{"formula": "Hf3NbN4", "sg": "Pm-3m, #221", "case": "selenium replacing nitrogen (Se_{N}) (next to 4 Hf and 2 Nb), doped with 6.25% selenium", "xc": "r²SCAN", "lattice constant a [Å]": 4.559, "mean distance from the doped site to its 6 nearest neighbours [Å]": 2.536, "change in volume per atom [%]": 4.794}
{"formula": "ordered Hf0.5Zr0.5GeO4", "sg": "C2, #5", "case": "gallium replacing germanium (Ga_{Ge}) (site 1 of 2), 1/4 substitution", "xc": "r²SCAN", "lattice constant a [Å]": 6.915, "lattice constant b [Å]": 10.52, "lattice constant c [Å]": 4.889, "mean distance from the doped site to its 4 nearest neighbours [Å]": 1.860, "change in volume per atom [%]": 0.912}
{"formula": "Co3O4", "sg": "I41/amd", "xc": "PBE", "remark": "doubtful", "lattice constant a [Å]": 5.682, "lattice constant c [Å]": 8.031}
{"formula": "Ti2NbCN2", "sg": "P-3m1, #164", "xc": "PBE", "lattice constant a [Å]": 3.055, "lattice constant c [Å]": 7.562, "density [g/cm³]": 6.213, "mean distance to the nearest neighbour [Å]": 2.159, "shortest distance between two atoms [Å]": 2.150}
{"formula": "Hf2TiSe6", "sg": "C2/m", "xc": "PBE+D3(BJ)", "lattice constant a [Å]": 13.59, "lattice constant b [Å]": 3.643, "lattice constant c [Å]": 8.708, "β of the conventional cell [°]": 105.9}
{"formula": "C40 TaSi2", "sg": "P6222", "xc": "PBE", "lattice constant a [Å]": 4.807, "lattice constant c [Å]": 6.594, "density [g/cm³]": 8.952, "mean distance to the nearest neighbour [Å]": 2.583, "shortest distance between two atoms [Å]": 2.565, "observed": "a = 4.773, c = 6.552 Å (CrSi2 type), density = 9.14 g/cm³ (given as specific gravity)"}
{"formula": "WReS3Se", "sg": "P3m1, #156", "xc": "PBE+D3(BJ)", "lattice constant a [Å]": 3.137, "lattice constant c [Å]": 12.44}
{"formula": "Al3SbAs2", "sg": "Imm2, #44", "case": "selenium replacing antimony (Se_{Sb}), 1/5 substitution", "xc": "PBEsol", "lattice constant a [Å]": 4.106, "lattice constant b [Å]": 12.37, "lattice constant c [Å]": 5.787, "mean distance from the doped site to its 4 nearest neighbours [Å]": 2.572, "change in volume per atom [%]": -1.612}
{"formula": "hcp nickel", "xc": "LDA", "lattice constant a [Å]": 2.419, "lattice constant c [Å]": 3.975, "density [g/cm³]": 9.677, "mean distance to the nearest neighbour [Å]": 2.419, "shortest distance between two atoms [Å]": 2.419, "observed": "a = 2.5, c = 4.09 Å (α, hcp); Ni (cubic, Fm-3m): density = 8.9 g/cm³ (293 K)"}
{"formula": "tin diselenide", "sg": "I-42d, #122", "case": "chlorine replacing selenium (Cl_{Se}), 1/20 substitution", "xc": "PBE", "lattice constant a [Å]": 6.342, "lattice constant c [Å]": 10.55, "mean distance from the doped site to its 2 nearest neighbours [Å]": 2.727, "change in volume per atom [%]": 2.169}
{"formula": "ordered MgSn0.5Si0.5N2", "sg": "I-4, #82", "case": "aluminum replacing tin (Al_{Sn}), 1/4 substitution", "xc": "PBEsol", "lattice constant a [Å]": 4.696, "lattice constant c [Å]": 8.679, "mean distance from the doped site to its 4 nearest neighbours [Å]": 1.904, "change in volume per atom [%]": -1.976}
{"formula": "chromium tantalate", "sg": "Cmmm, #65", "case": "ruthenium replacing tantalum (Ru_{Ta}), 1/4 substitution", "xc": "PBE", "remark": "doubtful", "lattice constant a [Å]": 6.513, "lattice constant b [Å]": 6.660, "lattice constant c [Å]": 2.988, "mean distance from the doped site to its 6 nearest neighbours [Å]": 2.036, "change in volume per atom [%]": -2.612}
{"formula": "ordered SnSe0.5S1.5", "case": "free-standing 2D crystal", "xc": "PBE", "lattice constant a [Å]": 7.484, "height between the outermost atoms [Å]": 3.286}
{"formula": "ordered W0.75Mo0.25O3", "sg": "P4, #75", "case": "niobium replacing tungsten (Nb_{W}) (site 1 of 3), 1/6 substitution", "xc": "PBEsol", "lattice constant a [Å]": 5.336, "lattice constant c [Å]": 7.913, "mean distance from the doped site to its 5 nearest neighbours [Å]": 1.930, "change in volume per atom [%]": 4.550}
{"formula": "MnO", "sg": "R-3m", "case": "N substituting for O, under +4.5% of biaxial strain in the (0001) plane, 1 in 16", "xc": "PBE", "lattice constant a [Å]": 3.327, "lattice constant c [Å]": 7.059, "mean distance from the doped site to its 6 nearest neighbours [Å]": 2.147, "change in volume per atom [%]": -0.675}
{"formula": "WZ indium phosphide", "xc": "PBEsol", "lattice constant a [Å]": 4.149, "lattice constant c [Å]": 6.811, "density [g/cm³]": 4.768, "mean distance to the nearest neighbour [Å]": 2.543, "shortest distance between two atoms [Å]": 2.543, "observed": "InP (P63mc): a = 4.142, c = 6.801 Å (nanostructure, X-ray diffraction); InP (cubic, F-43m): density = 4.79 g/cm³"}